DFT results

We ran PBE+D3(BJ) on HfMoS4 (No. 187) and found that its atomic volume is 19 Å³ per atom.
We ran DFT-r2SCAN on 8H-ZnS (+3% uniaxial strain along [0001]) and found that its atomic volume is 20 Å³ per atom. In experiments on unstrained ZnS (8-layer polytype, P63mc), the volume is 19.71 Å³/atom (diffraction).